DFT results

FeScAlCrTe6 (P21/m, monoclinic) | r2SCAN+rVV10 | atomic volume: 29.3 Å³/atom
Li7Zr2O9 (Cm) | r2SCAN+rVV10 | atomic volume: 9.5 Å³/atom
Sr2LaYFe2Al2O11 (P4/mmm, tetragonal) | r2SCAN+U | ΔEf: -3.02 eV/atom
ThCr2Si2-type BaPd2As2(105) surface (I4/mmm, tetragonal) | r2SCAN meta-GGA | surface formation energy: 0.62 J m-2
BeMnF6 (Cc), species: F2, start: crystal | r2SCAN+U (remark: the crystal is unstable) | F2 release energy: 2.04 eV per molecule
CdTi2Te4 (Fd-3m, cubic) | r2SCAN meta-GGA | largest site-resolved magnetic moment: 0.96 μB | magnetisation μ0M: 0.11 T | unsigned degree of spin polarisation at EF: 100 % | energy of the lowest non-ferromagnetic order relative to the ferromagnetic state: 11 meV per magnetic atom
Zn3Al2SiO8 (C2/m) | r2SCAN meta-GGA | bulk modulus B0: 201 GPa
Ba2MnF7 (P-1, triclinic) | r2SCAN+U | theoretical band-gap energy: 2.62 eV
LiAl(SO3)2·10H2O (P1, triclinic) | r2SCAN+rVV10 | theoretical band-gap energy: 5.52 eV
NiZn3 (Pm-3m, cubic), compare: mixture | DFT-LDA | volume in the local-density approximation: 11.94 Å³/atom | E_form calculated within the LDA: -0.189 eV/atom
Rb3LiMn2ScF11 (P4/nmm, tetragonal) | r2SCAN+U | mass density: 4.05 g/cm3 | decomposition energy (negative if stable): 57 meV per atom
CoRu3As8 (P2/m), double counting: fixed, bands: pbesol, kelvin: 600 | PBEsol+DMFT at 600 K with a fixed double counting, paramagnetic | Eg (DMFT, paramagnetic): 0.0 eV | DFT+DMFT mass enhancement factor: 1.92 | Sommerfeld coefficient γ per formula unit from DMFT: 22.1 mJ/(mol K²) | largest PM-state long-lived site magnetic moment along one axis calculated with DMFT: 0.49 μB | largest equal-time local moment ⟨m_z²⟩^(1/2) from dynamical mean-field theory (DMFT): 1.43 μB
trizirconium tetranitride (Zr3N4) (Cmcm, orthorhombic) | r2SCAN meta-GGA | theoretical smallest direct gap: 0.46 eV [experiment: Zr3N4 (cubic Th3P4 type, I-43d): band gap = 1.6 eV (direct; spectroscopy combined with theory, soft X-ray spectroscopy)]
CaNb2S6 (P21/c, monoclinic) | r2SCAN meta-GGA | mass density: 3.78 g/cm3 | decomposition energy (negative if stable): 63 meV per atom | E_coh per atom: 4.94 eV/atom | total DOS at the Fermi energy: 0.29 per eV per atom
Ca2ZrCrC2N2 (P63/mmc, hexagonal), double counting: fixed, bands: r2scan, kelvin: 600 | r2SCAN+DMFT at 600 K with a fixed double counting, paramagnetic | Eg (DMFT, paramagnetic): 0.0 eV | largest PM-state long-lived site magnetic moment along one axis calculated with DMFT: 0.70 μB | largest equal-time local moment ⟨m_z²⟩^(1/2) from dynamical mean-field theory (DMFT): 1.99 μB
ScS2 (P42/nmc) | r2SCAN+rVV10 | atomic volume: 19.6 Å³/atom
VSbF8 (P21/c, monoclinic) | r2SCAN+rVV10 | mass density: 3.91 g/cm3 | decomposition energy (negative if stable): 45 meV per atom | E_coh per atom: 4.26 eV/atom
Mn3SiB (Pm-3m, cubic) | r2SCAN meta-GGA | atomic volume: 12.9 Å³/atom
LiBC7 (Pnma, orthorhombic) | r2SCAN meta-GGA | ΔEf: -0.07 eV/atom
ordered Sr0.6Ca0.4O (P63/mmc, hexagonal) | r2SCAN meta-GGA | ΔEf: -3.03 eV/atom
NbVCo (Imma) | DFT (PBEsol) | modulus of rigidity (G): 93 GPa | elastic modulus (E): 245 GPa
Ra2Sb2Te3(01-12) surface (R-3m, rhombohedral) | r2SCAN+rVV10 | work function Φ: 3.79 eV
AlSiCN (P3m1) | r2SCAN meta-GGA | ΔEf: -0.46 eV/atom
Zr3CO4 (P21/m) | r2SCAN+rVV10 | mass density: 5.98 g/cm3 | decomposition energy (negative if stable): 90 meV per atom | E_coh per atom: 7.65 eV/atom | total DOS at the Fermi energy: 0.04 per eV per atom
AlVO4-type aluminium orthophosphate | r2SCAN meta-GGA | ΔEf: -2.82 eV/atom [experiment: AlPO4 (P3221): formation enthalpy = -1734 kJ/mol (298.15 K, HF solution calorimetry of Juza et al.)]
AgIn2AsS2 (I-4m2, tetragonal) | r2SCAN+rVV10 | atomic volume: 25.5 Å³/atom
ZrNb2N2 (P63/mmc, hexagonal) | r2SCAN meta-GGA | magnetization M: 0.00 μ_B/atom
V2MoSe6 (P63/mmc) | r2SCAN+rVV10 | ΔEf: -0.81 eV/atom
Mn2CrSbS6 (Cm) | r2SCAN+U+rVV10 | magnetization M: 1.10 μ_B/atom
BaGdO (P4/nmm, tetragonal) | r2SCAN meta-GGA (remark: the magnetic order is undecided) | largest site-resolved magnetic moment: 6.89 μB | magnetisation μ0M: 0.00 T | unsigned degree of spin polarisation at EF: 0.00 % | energy of the lowest non-ferromagnetic order relative to the ferromagnetic state: -14 meV per magnetic atom
ordered In0.5Ga0.5Sb (C2/m, monoclinic) | r2SCAN+rVV10 | atomic volume: 32.1 Å³/atom
Bi2IrO7 (P-1, triclinic) | r2SCAN+rVV10 | ΔEf: -0.97 eV/atom